Calculated properties

C6H22N2O6P2 in P21/c by r2SCAN+rVV10 (remark: doubtful: it includes the strain energy of another functional's geometry) → E_form -0.71 eV per atom
CuMgRuZn in Pmmm, biaxial ε∥ = +1.2%, (001) plane by r2SCAN meta-GGA → largest Zn–ligand distance in the first coordination shell 2.847 Å, perpendicular strain ε⊥ along the (001) normal -1.001 %
C2CoLa2 in I4/mmm by DFT (PBEsol) → density of states N(E) averaged over approximately EF ± 0.2 eV 0.790 states/eV per atom, spin polarisation near the Fermi level 11.38 %, largest on-site spin moment 0.310 μ_B
cadmium tin arsenide in Ama2, biaxial ε∥ = +0.75%, (001) plane by r2SCAN meta-GGA → V/N 28.7 A^3/atom
CGaMo2 MAX phase, uniaxially strained by -2.4% along [0001] by rSCAN → density of states N(E) averaged over approximately EF ± 0.2 eV 0.543 states/eV per atom
AlO8RbSe2 in P-3m1, P = 8 GPa by mBJ (remark: doubtful) → hole effective mass mh* harmonically averaged over directions 3.594 m_e
CHf6 in P-31m by r2SCAN+SOC → density of states N(E) averaged over approximately EF ± 0.2 eV 0.578 states/eV per atom
BaCdPt in P4/nmm by DFT-LDA (remark: doubtful) → density of states N(E) averaged over approximately EF ± 0.2 eV 0.312 states/eV per atom
Pb3SnS2Se2 in Pmm2 by PET-OMAD-S (machine-learned potential) (remark: without LO-TO splitting) → maximum zone-center phonon frequency (no LO-TO splitting) 189 cm-1
copper aluminum disulfide in R3m by r2SCAN meta-GGA → photon energy at which the absorption coefficient reaches 10 μm⁻¹ 2.727 eV, reflectivity R(λ = 589 nm) 23.97 %, index of refraction at 589 nm 2.910, optical constant k at λ = 589 nm 0.143, index of refraction at 193 nm 3.037, optical constant k at λ = 193 nm 1.682 [expt.: CuAlS2 (chalcopyrite, I-42d): refractive index 2.4]
alpha-tungsten hexachloride, P = 4.5 GPa by rev-vdW-DF2 → hole effective mass mh* harmonically averaged over directions 0.624 m_e
LaMn2NSi in Cmcm, uniaxially strained by +0.75% along [100] by HSE06 hybrid DFT → largest on-site spin moment 3.917 μ_B
CdPd5Zn2 in P42/mmc by MACE-MPA-0 (machine-learned potential) → E_form -0.41 eV per atom
AgAuS2 in C2/m, biaxial ε∥ = +0.75%, (010) plane by HSE06+D3(BJ) (remark: doubtful) → calculated bandgap energy 0.41 eV
MnNiZn6 in I4/mmm by r2SCAN meta-GGA → a 5.375 Å, c-axis length 7.317 Å, density 7.948 g/cm3, mean nearest-neighbor separation 2.638 Å, minimum first-shell distance around Zn 2.638 Å, largest Zn–ligand distance in the first coordination shell 2.688 Å
h-ditungsten trinitride, uniaxially strained by +1.2% along [0001] by rVV10 → density of states N(E) averaged over approximately EF ± 0.2 eV 0.406 states/eV per atom, strain energy per atom 0.538 meV/atom, applied uniaxial stress (σ > 0 for tension) 1.105 GPa
wolframite-type scandium tantalate, uniaxially strained by +2.4% along [010] by DFT (PBEsol) (remark: doubtful) → hole effective mass mh* harmonically averaged over directions 1.787 m_e
Cs3NbO4 in Imm2, (001) in-plane biaxial strain of +1.5%, no out-of-plane cell relaxation by HSE06 hybrid DFT (remark: doubtful) → hole effective mass mh* harmonically averaged over directions 5.543 m_e
Se7Sn5 in C2/m by DFT (PBEsol) → E_form -0.38 eV per atom
Pd3Pt2RuSi3 in Amm2 by HSE06 hybrid DFT → calculated bandgap energy 0.00 eV
GeHgMn2O6 in R3 by DFT (PBEsol) → V/N 10.8 A^3/atom
rock-salt CdTe in Fm-3m, +1.5% biaxial strain in the (111) plane by HSE06 hybrid DFT → V/N 28.4 A^3/atom [expt.: unstrained CdTe (F-43m): volume 34.01 Å³/atom (diffraction)]
C3H5NSe2 in P-1 by r2SCAN+D4 → calculated minimum direct energy gap 2.866 eV
magnesium phosphide in C2/m, biaxial ε∥ = -0.8%, (001) plane by r2SCAN meta-GGA → V/N 19.6 A^3/atom [expt.: unstrained Mg3P2 (Pn-3m): volume 20.75 Å³/atom (diffraction)]
Ta2Ni3 in P4/nmm by DFT (PBEsol) → E_form -0.31 eV per atom
As3Ba2Pd4Sb in P-4m2 by N12 → V/N 21.1 A^3/atom
Al4AsBiPSb in Pm by DFT (PBEsol) → E_form -0.18 eV per atom
Ir5Ni in P4/mmm by r2SCAN meta-GGA → density of states N(E) averaged over approximately EF ± 0.2 eV 0.945 states/eV per atom
hexagonal strontium nickelate in P63/mmc, uniaxial strain ∥ [1-100]: +3%, transverse dimensions constant by HISS → calculated bandgap energy 3.76 eV
FeMgSc2 in P4/mmm, biaxial ε∥ = +1%, (001) plane by r2SCAN meta-GGA → a 3.184 Å, c-axis length 7.679 Å, density 3.628 g/cm3, mean nearest-neighbor separation 2.814 Å, minimum first-shell distance around Sc 2.690 Å, largest Sc–ligand distance in the first coordination shell 3.267 Å
Co3Rh5 in P4/mmm by DFT-LDA → net magnetization 0.52 μB per atom
n-butane (C4H10), P = 2 GPa by HISS (remark: doubtful) → hole effective mass mh* harmonically averaged over directions 3.864 m_e